Crystal & Symmetry & System & Method & Remark & Result & expt. \\
\hline
cubic Sr$_2$TiMnO$_6$ & Fm$\bar{3}$m & - & LDA & not the ground state & net moment 0.30 μB/atom & - \\
orthorhombic GaB$_3$N$_2$As$_2$ & Pmm2 & 6 GPa & rVV10 & - & lattice constant a 3.168 Å; lattice constant b 5.988 Å; lattice constant c 5.488 Å; density 4.467 g/cm³; mean distance to the nearest neighbour 1.630 Å; shortest distance from As to its first shell of neighbours 1.885 Å & - \\
W2MoO9 & Cmmm & -0.8% biaxial strain in the (001) plane & PBEsol & - & computed band gap 0.24 eV & - \\
lithium copper tantalum oxide (LiCuTa2O6) & R3, No. 146 & - & WC & - & mean electron mass 0.83 m_e & - \\
wurtzite MgS & - & - & HSE06 & - & computed band gap 4.55 eV & - \\
norsethite BaMgC$_2$O$_6$ & R$\bar{3}$m & +0.75% biaxial strain parallel to (10$\bar{1}$0) & PET-OMAD-S (machine-learned potential) & - & volume 12.2 Å³/atom & unstrained BaMgC2O6 (R-3m): volume 12.21 Å³/atom (diffraction) \\
rhombohedral BiGaSe$_2$Te & R3m & - & PET-OMAD-S+D3(BJ) (machine-learned potential) & - & lowest optical phonon at the zone centre (negative if imaginary) 45.28 cm⁻¹ & - \\
cubic SrSnO$_3$ & - & - & HSE06@PBE & - & computed band gap 2.69 eV & SrSnO3 (Pnma): band gap 3.9 eV (powder, 295 K, UV-Vis-NIR reflectance) \\
Sn3CdO4 & C2/m & - & vdW-DF-C09 & - & computed band gap 0.66 eV & - \\
rhombohedral Hf$_2$CN & R$\bar{3}$m & - & MACE-MPA-0 (machine-learned potential) & - & energy of formation -1.46 eV/atom & - \\
tetragonal Pb$_2$TiSnO$_6$ & P4mm & under uniaxial strain of -2.4% in the [001] direction & MACE-MPA-0 (machine-learned potential) & - & volume 13.7 Å³/atom & - \\
tetragonal MnZn$_3$ & P4/mmm & +2.25% biaxial strain parallel to (100) & PBE & - & volume 14.1 Å³/atom & unstrained MnZn3 (Pm-3m): volume 14.38 Å³/atom (diffraction) \\
monoclinic VMoTe$_4$ & P2/m & - & vdW-DF-cx & doubtful: it includes the strain energy of another functional's geometry & energy of formation -0.17 eV/atom & - \\
orthorhombic Hf$_2$ZrTiO$_8$ & C222 & +4.5% biaxial strain parallel to (001) & PET-OMat-S+D3(BJ) (machine-learned potential) & - & energy relative to the unstrained cell 30.28 meV/atom; mean in-plane stress, positive in tension 7.963 GPa & - \\
GeSi2N4 & P21/m & +3% biaxial strain in the (001) plane & GFN1-xTB (tight binding) & - & computed band gap 3.31 eV & - \\
hexagonal ScCd$_2$ & P6/mmm & 3 GPa & r2SCAN & - & lowest optical phonon at the zone centre (negative if imaginary) 62.19 cm⁻¹ & - \\